Computed values

tetragonal CoMg5 (space group P4/mmm, no. 123) by DFT (LDA) → density of electronic states g(E) within roughly 0.2 eV on either side of the Fermi level 0.508 states/eV per atom
BaCu2Ga (space group R-3m) by DFT (PBEsol) → ab-plane ρ × λ 10.89 10⁻¹⁶ Ω m², product of resistivity and electron mean free path along the c direction 36.67 10⁻¹⁶ Ω m²
monoclinic ordered ZrS1.5Te0.5 (space group Pm, no. 6) by rVV10 → volume 25.7 Å3/atom
tetragonal AlIrPt2Co2 (space group P4mm, no. 99) by DFT (r2SCAN) → ΔEf -0.24 eV per atom
Mg3RhGa2 (space group Immm), -1% uniaxial strain along [100] by hybrid DFT (HSE06) (remark: doubtful: it relaxed to a cell whose proportions differ from the given one's by over 8%) → volume 18.0 Å3/atom
RhSb (space group P63/mmc) by PBEsol+DMFT → calculated band gap 0.00 eV
trigonal ZnHgMg4O6 (space group P-3m1, no. 164) by vdW-DF3-opt2 → directionally averaged hole effective mass (harmonic mean) 1.192 m_0
hexagonal Cu3Fe3Sb2As (space group P-6, no. 174) by hybrid DFT (HSE06) (remark: not the ground state) → magnetization M 1.08 Bohr magnetons per atom
cubic AlCu (space group Pm-3m, no. 221), +2.4% biaxial strain in the (001) plane by DFT (r2SCAN) → volume 12.9 Å3/atom [experimental value: unstrained AlCu (C2/m): volume = 14.03 Å³/atom (diffraction)]
trigonal Zn6RuCa2 (space group P-3m1, no. 164) by hybrid DFT (HSE06) → calculated band gap 0.00 eV
tetragonal Al5AgTi (space group P4/mmm, no. 123) by DFT (r2SCAN) → phonon resistivity ρph perpendicular to c at room temperature 26.94 μΩ-cm, c-axis electron-phonon resistivity at room temperature 34.19 μΩ-cm, electron-phonon coupling parameter 0.412, electron MFP at room temperature 6.825 nm
Ga2Al3N3P2 (space group R3m) by DFT (r2SCAN) (remark: without LO-TO splitting) → highest Γ-point phonon frequency 734 cm-1